Computed values

## CrCl3 (C2/m)
HSE06+D3 results
remark: D3 may have made this false
V/N: 21.7 Å3/atom
measured: CrCl3 (P3212): volume = 22.60 Å³/atom (diffraction)

## Eu$_{3}$In$_{2}$P$_{4}$ (Pnnm, orthorhombic)
LAK results
V/N: 26.5 Å3/atom
measured: volume = 25.59 Å³/atom (90 K, diffraction)

## HgIn2Se4 (I-4)
vdW-DF3-opt2 results
V/N: 28.7 Å3/atom
measured: volume = 28.00 Å³/atom (diffraction)

## alpha-Ti$_{2}$O$_{3}$
PBE+D3 results
V/N: 10.3 Å3/atom
measured: volume = 10.44 Å³/atom (diffraction)

## defect chalcopyrite CdGa$_{2}$S$_{4}$ (I$\bar{4}$, tetragonal)
hybrid DFT (HSE06) results
V/N: 23.1 Å3/atom
measured: volume = 22.37 Å³/atom (diffraction)

## PrFe4P12 (Im-3)
B3LYP results
V/N: 14.5 Å3/atom
measured: volume = 14.03 Å³/atom (diffraction)

## alpha-LiAlSi$_{2}$O$_{6}$
HSEsol results
V/N: 9.6 Å3/atom
measured: volume = 9.76 Å³/atom (298 K, diffraction)

## YCu (Pm-3m)
vdW-DF2 results
V/N: 22.4 Å3/atom

## CsYHgSe$_{3}$ (Cmcm, orthorhombic)
DFT-PBEsol results
V/N: 30.4 Å3/atom
measured: volume = 30.65 Å³/atom (153 K, diffraction)

## TbScO$_{3}$ (Pnma, orthorhombic)
vdW-DF2 results
V/N: 13.1 Å3/atom
measured: volume = 12.39 Å³/atom (diffraction)

## B2 CuZn
OFR2 results
V/N: 12.2 Å3/atom
measured: volume = 12.77 Å³/atom (diffraction)

## face-centered cubic Ni
OFR2 results
V/N: 10.4 Å3/atom
measured: volume = 10.94 Å³/atom (diffraction)

## CrCl$_{2}$ (Pnnm, orthorhombic)
r2SCAN+rVV10 results
V/N: 22.1 Å3/atom
measured: volume = 22.88 Å³/atom (diffraction)

## cubic perovskite CaTiO$_{3}$
r2SCAN+rVV10 results
V/N: 11.4 Å3/atom
measured: CaTiO3 (Pnma): volume = 11.17 Å³/atom (298 K, diffraction)

## PbCu2O2 (C2/c)
DFT (LDA) results
V/N: 13.9 Å3/atom
measured: volume = 15.08 Å³/atom (diffraction)

## α-BeH2 (Ibam)
rev-vdW-DF2 results
V/N: 7.8 Å3/atom
measured: volume = 8.09 Å³/atom (diffraction)

## rhombohedral NiS
DFT-PBEsol results
V/N: 13.2 Å3/atom
measured: volume = 14.02 Å³/atom (diffraction)

## calcite-type VBO$_{3}$
r2SCAN+rVV10 results
V/N: 8.9 Å3/atom
measured: volume = 8.64 Å³/atom (diffraction)

## ICl (P21/c)
vdW-DF-cx results
V/N: 33.3 Å3/atom
measured: volume = 35.72 Å³/atom (diffraction)

## Pb$_{5}$S$_{2}$I$_{6}$ (C2/m, monoclinic)
hybrid DFT (HSE06) results
V/N: 38.1 Å3/atom
measured: volume = 35.26 Å³/atom (diffraction)

## cubic Laves phase LaAl$_{2}$ (Fd$\bar{3}$m, cubic)
vdW-DF3-opt2 results
V/N: 22.1 Å3/atom

## α-V$_{2}$O$_{5}$ (Pmmn, orthorhombic)
DFT (r2SCAN) results
V/N: 12.7 Å3/atom
measured: volume = 12.91 Å³/atom (diffraction)

## chalcopyrite AgInSe$_{2}$
HSEsol results
V/N: 27.2 Å3/atom
measured: volume = 27.00 Å³/atom (diffraction)

## almandine (Fe$_{3}$Al$_{2}$Si$_{3}$O$_{12}$)
r2SCAN+D3 results
remark: D3 may have made this false
V/N: 9.4 Å3/atom
measured: volume = 9.54 Å³/atom (100 K, diffraction)